Task: estimate the HSE result for a molybdenum-on-bismuth substitution (MoBi) (site 2 of 2) in triclinic BiTaO4 (on 1 of 4 sublattice sites) (remark: doubtful).
Answer: computed widest gap near the Fermi level 2.218 eV
When undoped BiTaO4 (P-1) is measured, the band gap is 2.77 eV (powder, UV-visible diffuse reflectance).

Task: estimate the r²SCAN result for a neutral native titanium interstitial (Ti_i) in ordered Zr0.25Ti0.75O2 (space group P-4m2, #115) (48-atom simulation cell).
Answer: largest shift of a host atom 0.549 Å

Q: What does r²SCAN give for Hf3TiNi2Si4 (space group Amm2)?
A: The mean distance from Hf to its 15 nearest neighbours is 2.954 Å.

Q: What does DFT-LDA give for A15 Nb3Te?
A: The density of states within about 0.4 eV of the Fermi level is 0.551 states/eV per atom.